Computed values

[HSE06+D3] HfBrCl (space group R3̄m): theoretical band-gap energy = 1.2 eV
[r2SCAN+rVV10] ReLiO₂F₄ (space group P4̄2₁m): formation energy from the elements = -2.5 eV/atom
[r2SCAN+rVV10] BaKI₃ (space group R3̄): formation energy from the elements = -1.9 eV/atom
[HSE06] alpha-Zn₂BaAs₂ (space group Pnma): theoretical band-gap energy = 0.8 eV [experimental value: Zn2BaAs2 (tetragonal ThCr2Si2-type (beta), I4/mmm): band gap = 0.23 eV (ceramic, four-probe dc conductivity)]
[LDA] SnPdMg (space group F4̄3m): atomic volume = 20 Å³ per atom
[r2SCAN] YAl2Si2 (space group P-3m1), (11-20) surface: surface energy γ = 1.2 J/m^2
[r2SCAN+rVV10] AlGaSr₃As₄ (space group C2): formation energy from the elements = -1.1 eV/atom
[BEEF-vdW] Ga₆HfDy (space group Fm3̄m) (remark: 4f moments left out): magnetic moment = 0.0 μB/atom